Calculated properties

When germanium incorporated on the gallium sublattice (Ge_Ga) (site 2 of 3) in orthorhombic Ga4AlB3N8 (space group #25) (1 in every 8 substituted) is calculated with DFT (PBE), the substitution energy is 2.63 eV.
When a neutral native carbon interstitial (C_i) in tetragonal GeSi2C2Sn (space group #119) (54-atom simulation cell, with respect to the elemental phases) is calculated with DFT (PBEsol), the formation energy is 2.40 eV.
We ran PBEsol+D3 on a 2D sheet of rhombohedral AgBiPCl (space group #160) (1 layer thick) and found that its formation energy is -0.04 eV/atom.
When antimony incorporated on the tin sublattice (Sb_Sn) (site 1 of 2) in monoclinic ordered Sn0.2Ge0.8 (space group #8) (1 in every 6 substituted) is calculated with DFT (PBE), the substitution energy is 0.35 eV.
We ran DFT (PBEsol) on neutral platinum on the scandium site (Pt_Sc) in cubic CaScPt4 (space group #216) (24-atom simulation cell, with respect to the elemental phases) and found that its formation energy is 2.62 eV.
When a neutral vacancy on the manganese sublattice (V_Mn) in TiMnO3-II (40-atom simulation cell, with respect to the elemental phases) is calculated with DFT (PBEsol), the formation energy is 0.93 eV.
We ran LAK on a 2D sheet of AlIn5Se6 (remark: doubtful) and found that its ionization energy is 6.18 eV.
Experimentally, Ag (Fm-3m) has a mean surface energy of 1.13 J/m². When the 3C-elemental silver(110) surface (slab thickness = 4.4 Å) is calculated with PET-OMAD-S (machine-learned potential), the surface energy is 1.26 J/m2.
When orthorhombic TiGeSi (space group #22) is calculated with DFT (PBEsol) (remark: doubtful: it includes the strain energy of another functional's geometry), the formation energy is -0.57 eV/atom.
We ran PET-OMAD-S (machine-learned potential) on orthorhombic ordered Hf0.5Zr0.5Si2 (space group #38) and found that its formation energy is -0.72 eV/atom.
When the cubic YHg(110) surface (space group #221) (slab thickness = 15.6 Å) is calculated with r2SCAN meta-GGA, the mean distance to the nearest neighbour is 3.182 Å, the distance between the film's outermost nuclei is 13.07 Å and the shortest distance between two atoms is 3.168 Å.
When the orthorhombic PtAuSn8(100) surface (space group #21) (slab thickness = 9.7 Å) is calculated with WC (remark: doubtful: the cells may differ in a second way, such as a distortion that only some of them made, so their differences needn't come from the stated change), the work function is 4.25 eV.
When Li2TaNbO6 (space group R3) is calculated with PET-MAD-S 1.6 (machine-learned potential), the volume is 10.5 Å³/atom.
We ran DFT (PBEsol) on Y substituting for Ca in CaMgSi (space group Pnma) (1 in 8) and found that its lattice constant a is 7.302 Å, its lattice constant b is 4.385 Å, its lattice constant c is 8.295 Å, its mean distance from the doped site to its 11 nearest neighbours is 3.218 Å and its change in volume per atom is -0.844 %.
We ran r2SCAN+rVV10 on a 2D sheet of monoclinic SnMoS2Se2 (space group #6) (1 layer thick) and found that its formation energy is -0.31 eV/atom.
In the lab, GaAlO3 (alloy, R-3c) shows a band gap of 6.45 eV (film, XPS energy-loss onset). When rhombohedral GaAlO3 (space group #148) is calculated with PBE0@PBE, the calculated widest gap near the Fermi level is 6.625 eV and the calculated gap between filled and empty levels is 6.625 eV.
We ran PBE+D3(BJ) on a 2D sheet of monoclinic ScBiSb2Te6 (space group #6) (1 layer thick) and found that its cleavage energy is 0.45 J/m2.
We ran SevenNet-0 (machine-learned potential) on neutral magnesium on the zinc site (Mg_Zn) (site 1 of 2) in triclinic ordered Mg0.625Zn0.375O (space group #2) (32-atom simulation cell, with respect to the elemental phases) and found that its formation energy is -2.78 eV.
We ran r2SCAN meta-GGA on Cd substituting for Ga (next to 2 N) in Ga4NAs2Sb (space group Pmm2) (1 in 16) and found that its substitution energy is -0.21 eV.
Measurements on TiTe2 (1T-CdI2 type, P-3m1) find a work function of 5.5 eV ((001) face, very-low-energy electron diffraction). When a 2D sheet of CdI2-type titanium(IV) telluride (1 layer thick) is calculated with rev-vdW-DF2, the work function is 5.00 eV.
We ran PET-MAD-S 1.6 (machine-learned potential) on a neutral vacancy on the tungsten sublattice (V_W) in trigonal WMoSTe3 (space group #156) (24-atom simulation cell, with respect to the elemental phases) (remark: doubtful: it includes the strain energy of another functional's geometry) and found that its formation energy is 2.69 eV.
We ran PET-OMat-S (machine-learned potential) on the tetragonal TaTiRu2(110) surface (space group #123) (slab thickness = 8.8 Å) and found that its surface energy is 2.23 J/m2.
We ran DFT (PBEsol) on the tetragonal TiMoN(110) surface (space group #109) (slab thickness = 5.9 Å) and found that its work function is 3.60 eV.
We ran DFT (PBE) on the monoclinic IrPt(100) surface (space group #12) (slab thickness = 13.5 Å) and found that its calculated band gap is 0.00 eV.
We ran PET-OMat-S (machine-learned potential) on the orthorhombic ordered AlP0.5As0.5(110) surface (space group #31) (slab thickness = 10.2 Å) and found that its surface energy is 0.69 J/m2.
When tantalum incorporated on the titanium sublattice (Ta_Ti) in tetragonal strontium titanium oxide (space group #123) (biaxial ε∥ = -0.75% on (001), doping level 1/8) is calculated with MACE-MPA-0+D3(BJ) (machine-learned potential), the substitution energy is 0.26 eV.
We ran rSCAN on a neutral As vacancy (site 5 of 5) in Ga6As5Sb (space group P1) (24-atom cell, from the pure elements) (remark: doubtful: it includes the strain energy of another functional's geometry) and found that its formation energy is 3.32 eV.
When aluminum incorporated on the magnesium sublattice (Al_Mg) (site 1 of 2) in orthorhombic ordered Mg0.75Zn0.25O (space group #65) (1 in every 18 substituted) is calculated with r2SCAN meta-GGA, the calculated widest gap near the Fermi level is 3.988 eV and the calculated gap between filled and empty levels is 0.000 eV.
When the trigonal MgZn2Te3(11-20) surface (space group #156) (slab thickness = 8.9 Å) is calculated with DFT (PBEsol), the electron affinity is 3.58 eV.
When a neutral vacancy on the lithium sublattice (V_Li) (next to 4 Li and 4 Pb) in cubic Li3Pb (space group #225) (32-atom supercell) is calculated with r2SCAN meta-GGA, the mean outward shift of the defect site's first shell of neighbours is -0.127 Å and the largest shift of a host atom is 0.214 Å.
We ran r2SCAN meta-GGA on a neutral He interstitial in Si2C3 (space group I-4m2) (50-atom cell) and found that its largest shift of a host atom is 0.059 Å.
When a neutral As vacancy (site 1 of 6) in In2AlAs3 (space group P3m1) (48-atom cell) is calculated with r2SCAN meta-GGA (remark: doubtful), the net spin moment of the cell is 0.956 μB.